DFT results

Q: What does rVV10 give for Pt_Hf in 1T-hafnium(IV) sulfide (space group P-3m1, trigonal) (1 in 9)?
A: The theoretical largest eigenvalue gap in the neighborhood of the Fermi level is 1.042 eV and the theoretical gap between the highest occupied and lowest unoccupied levels is 1.042 eV.
When undoped HfS2 (1T layered, P-3m1) is measured, the band gap is 2.0 eV.

Q: What does PBEsol give for CdSnWO6 (space group P42nm, tetragonal)?
A: The theoretical largest eigenvalue gap in the neighborhood of the Fermi level is 2.032 eV and the theoretical gap between the highest occupied and lowest unoccupied levels is 2.032 eV.

Q: What does HSE06 give for Pb4Sn3S4Se3 (space group Cm) (remark: doubtful: the cells may differ in a second way, such as a distortion that only some of them made, so their differences needn't come from the stated change)?
A: The theoretical largest eigenvalue gap in the neighborhood of the Fermi level is 0.294 eV and the theoretical gap between the highest occupied and lowest unoccupied levels is 0.294 eV.

Task: estimate the r2SCAN+rVV10 result for Ge_Sb in Sn2Sb2Te5 (space group P-3m1, trigonal) (1 in 8).
Answer: theoretical largest eigenvalue gap in the neighborhood of the Fermi level 0.312 eV and theoretical gap between the highest occupied and lowest unoccupied levels 0.000 eV

Q: What does HSE06 give for Sc substituting for W in wolframite-type MgWO4 (space group P2/c) (1 in 4)?
A: The theoretical largest eigenvalue gap in the neighborhood of the Fermi level is 2.226 eV, the theoretical gap between the highest occupied and lowest unoccupied levels is 1.371 eV, the cell spin magnetic moment is 3 Bohr magnetons and the largest single-site spin moment (m_max) is 0.719 Bohr magnetons.
Measurements on undoped MgWO4 (wolframite, P2/c) find a band gap of 4.06 eV (direct, optical absorption).

Q: What does HISS give for a neutral Cd vacancy in Mg2CdZnTe4 (space group I-42m) (32-atom cell) (remark: doubtful: the k-mesh, or the interpolation on it, may be too coarse)?
A: The theoretical largest eigenvalue gap in the neighborhood of the Fermi level is 1.728 eV, the cell spin magnetic moment is 2 Bohr magnetons and the largest single-site spin moment (m_max) is 0.299 Bohr magnetons.

Task: estimate the rev-vdW-DF2 result for ZnN2F2 (space group C2/m).
Answer: theoretical largest eigenvalue gap in the neighborhood of the Fermi level 4.636 eV and theoretical gap between the highest occupied and lowest unoccupied levels 4.636 eV

Q: What does WC give for Al_Sn in LiNbOsSn (space group F-43m, cubic) (12.5% Al)?
A: The theoretical largest eigenvalue gap in the neighborhood of the Fermi level is 0.218 eV and the theoretical gap between the highest occupied and lowest unoccupied levels is 0.000 eV.

Task: estimate the SCAN result for neutral V_Li (site 4 of 6) in trilithium tantalate (Li3TaO4) (space group P2/c, monoclinic) (48-atom cell).
Answer: theoretical largest eigenvalue gap in the neighborhood of the Fermi level 4.427 eV and theoretical gap between the highest occupied and lowest unoccupied levels 0.442 eV
In the lab, undoped Li3TaO4 (alloy, Fm-3m) shows a band gap of 4.65 eV.

Q: What does SCAN0 give for LiHFeAsO5 (space group P-1, triclinic) (remark: not the ground state)?
A: The theoretical largest eigenvalue gap in the neighborhood of the Fermi level is 4.796 eV, the theoretical gap between the highest occupied and lowest unoccupied levels is 4.796 eV and the largest single-site spin moment (m_max) is 4.371 Bohr magnetons.

Task: estimate the M06-HF result for neutral Ru_Fe in RuFeP4 (space group P2/m, monoclinic) (24-atom cell).
Answer: theoretical largest eigenvalue gap in the neighborhood of the Fermi level 4.767 eV and theoretical gap between the highest occupied and lowest unoccupied levels 4.767 eV

Q: What does HISS give for Ba_Sr in Sr2ScBiO6 (space group P21/c, monoclinic) (1 in 8)?
A: The theoretical largest eigenvalue gap in the neighborhood of the Fermi level is 4.881 eV and the theoretical gap between the highest occupied and lowest unoccupied levels is 4.881 eV.